First-principles data

Q: What does a Pourbaix diagram (r2SCAN+rVV10, with tabulated energies of ions and oxides) give for SnAg₂BaSe₄ (No. 23)?
A: The largest share of its atoms other than O and H that dissolve or leave as gas at pH 7 from −0.7 to 0.7 V is 75 %, the volume of the solids with oxygen that it turns into where it is least stable at pH 7 from −0.7 to 0.7 V, over its own is 0.2 and the largest driving force to decompose in water at pH 7 from −0.7 to 0.7 V is 0.66 eV per atom.

Task: estimate the a Pourbaix diagram (r2SCAN, with tabulated energies of ions and oxides) result for alpha-InCuSe₂.
Answer: largest share of its atoms other than O and H that dissolve or leave as gas at pH 7 from −0.7 to 0.7 V 50 %, volume of the solids with oxygen that it turns into where it is least stable at pH 7 from −0.7 to 0.7 V, over its own 0.9 and largest driving force to decompose in water at pH 7 from −0.7 to 0.7 V 0.48 eV per atom

Task: estimate the a Pourbaix diagram (r2SCAN+rVV10, with tabulated energies of ions and oxides) result for TlAgHgTe2 (I-4m2).
Answer: largest share of its atoms other than O and H that dissolve or leave as gas at pH 7 from −0.7 to 0.7 V 60 %, volume of the solids with oxygen that it turns into where it is least stable at pH 7 from −0.7 to 0.7 V, over its own 0.0 and largest driving force to decompose in water at pH 7 from −0.7 to 0.7 V 0.39 eV per atom

Q: What does a Pourbaix diagram (r2SCAN, with tabulated energies of ions and oxides) give for Cd₂BiRbSe₄ (No. 164)?
A: The largest share of its atoms other than O and H that dissolve or leave as gas at pH 7 from −0.7 to 0.7 V is 81 %, the volume of the solids with oxygen that it turns into where it is least stable at pH 7 from −0.7 to 0.7 V, over its own is 0.3 and the largest driving force to decompose in water at pH 7 from −0.7 to 0.7 V is 0.52 eV per atom.

Q: What does a Pourbaix diagram (r2SCAN+rVV10, with tabulated energies of ions and oxides) give for Bi₄Pt₃La₃ (No. 220)?
A: The largest share of its atoms other than O and H that dissolve or leave as gas at pH 7 from −0.7 to 0.7 V is 70 %, the volume of the solids with oxygen that it turns into where it is least stable at pH 7 from −0.7 to 0.7 V, over its own is 0.0 and the largest driving force to decompose in water at pH 7 from −0.7 to 0.7 V is 1.86 eV per atom.

Task: estimate the a Pourbaix diagram (r2SCAN+rVV10, with tabulated energies of ions and oxides) result for CuLuOSe (No. 129).
Answer: largest share of its atoms other than O and H that dissolve or leave as gas at pH 7 from −0.7 to 0.7 V 67 %, volume of the solids with oxygen that it turns into where it is least stable at pH 7 from −0.7 to 0.7 V, over its own 0.3 and largest driving force to decompose in water at pH 7 from −0.7 to 0.7 V 0.41 eV per atom

Q: What does a Pourbaix diagram (r2SCAN+rVV10, with tabulated energies of ions and oxides) give for BiRuSe (P21/c)?
A: The largest share of its atoms other than O and H that dissolve or leave as gas at pH 7 from −0.7 to 0.7 V is 33 %, the volume of the solids with oxygen that it turns into where it is least stable at pH 7 from −0.7 to 0.7 V, over its own is 1.5 and the largest driving force to decompose in water at pH 7 from −0.7 to 0.7 V is 0.50 eV per atom.

Task: estimate the a Pourbaix diagram (r2SCAN, with tabulated energies of ions and oxides) result for ZnAg₂Te₂ (No. 137).
Answer: largest share of its atoms other than O and H that dissolve or leave as gas at pH 7 from −0.7 to 0.7 V 60 %, volume of the solids with oxygen that it turns into where it is least stable at pH 7 from −0.7 to 0.7 V, over its own 0.0 and largest driving force to decompose in water at pH 7 from −0.7 to 0.7 V 0.63 eV per atom

Q: What does a Pourbaix diagram (r2SCAN, with tabulated energies of ions and oxides) give for CdYCsSe₃ (No. 63)?
A: The largest share of its atoms other than O and H that dissolve or leave as gas at pH 7 from −0.7 to 0.7 V is 100 %, the volume of the solids with oxygen that it turns into where it is least stable at pH 7 from −0.7 to 0.7 V, over its own is 0.0 and the largest driving force to decompose in water at pH 7 from −0.7 to 0.7 V is 0.95 eV per atom.

Q: What does a Pourbaix diagram (r2SCAN+rVV10, with tabulated energies of ions and oxides) give for La₄O₄Se₃ (No. 38)?
A: The largest share of its atoms other than O and H that dissolve or leave as gas at pH 7 from −0.7 to 0.7 V is 100 %, the volume of the solids with oxygen that it turns into where it is least stable at pH 7 from −0.7 to 0.7 V, over its own is 0.0 and the largest driving force to decompose in water at pH 7 from −0.7 to 0.7 V is 0.53 eV per atom.